Crystal, Symmetry, Case, measured, Method, Remark, Result
SrPbSe2, P4/mmm, -, -, WC, -, calculated E_g 0.81 eV
ScAlN2, -, "(001) film, about 8 Å thick ({100} on the underlying cubic axes), with Ga for the outermost Sc", -, HSE06, -, electron affinity (EA) 3.60 eV
beta-nickel monoaluminide, -, "vanadium-on-Ni substitution, 1 in 16", -, HSE06, -, mean density of states in a window of roughly ±0.4 eV centred on E_F 0.346 states/eV per atom
Cd3ZnTe4, Pm, -, -, r2SCAN, -, unit-cell edge length a 7.478 Å; lattice constant b 4.538 Å; length of lattice vector c 7.896 Å
Ba2Pd4SbBi3, C222, -, -, PBEsol, -, unit-cell edge length a 6.832 Å; lattice constant b 6.852 Å; length of lattice vector c 10.77 Å
GdRu3B2, P6/mmm, -, -, HSE06, -, mean density of states in a window of roughly ±0.4 eV centred on E_F 0.411 states/eV per atom; DOS spin polarization near E_F 29.77 %; max. atomic spin moment m_s 7.237 Bohr magnetons
YbAuIn2, Cmcm, -, volume = 23.16 Å³/atom (diffraction), PET-OMat-S (machine-learned potential), -, mean atomic volume 23.0 Å³/atom
Ni2Cu13(100) surface, P-1, 8.1 Å film, -, r2SCAN, -, ⟨d_NN⟩ 2.439 Å; slab thickness d between the centres of the outermost atoms 7.154 Å; shortest interatomic distance d_min 2.369 Å
AgCuInGaSe4, I-4, "Tl-on-In substitution (TlIn), 1 in 4", -, r2SCAN+D3(BJ), -, substitution energy E_sub 1.09 eV
La6SiP2S3, C2/m, "neutral La vacancy defect (VLa) (next to 2 P, 3 S and 1 Si), 36-atom cell", -, HSE06, doubtful, mean density of states in a window of roughly ±0.4 eV centred on E_F 0.196 states/eV per atom
Ag7Cu2, R-3, "Ni-on-Cu substitution (NiCu), 1 in 8", -, PBEsol, -, mean density of states in a window of roughly ±0.4 eV centred on E_F 0.292 states/eV per atom
Mn3Si (trimanganese silicide), P4/mmm, "Bi-on-Si substitution (BiSi), 1 in 8", -, PBEsol, doubtful, mean density of states in a window of roughly ±0.4 eV centred on E_F 1.122 states/eV per atom; DOS spin polarization near E_F 64.02 %; M_tot per cell 9.348 Bohr magnetons; max. atomic spin moment m_s 2.317 Bohr magnetons
InP (indium monophosphide), -, "(110) surface, 14.5 Å film", "electron affinity = 4.4 eV ((110) face, derived from the photoelectric threshold)", mBEEF, -, electron affinity (EA) 4.13 eV
M-type gadolinium orthotantalate, -, "La-on-Ta substitution (LaTa), 1 in 4", -, r2SCAN, -, M_tot per cell 26 Bohr magnetons; max. atomic spin moment m_s 6.923 Bohr magnetons
CaYPt4Sn2, P-6m2, "neutral Sn vacancy defect (VSn), 32-atom cell", -, mBEEF, -, mean density of states in a window of roughly ±0.4 eV centred on E_F 0.466 states/eV per atom
Hf2CuIn, I4/mmm, -, -, PBEsol, -, mean atomic volume 18.4 Å³/atom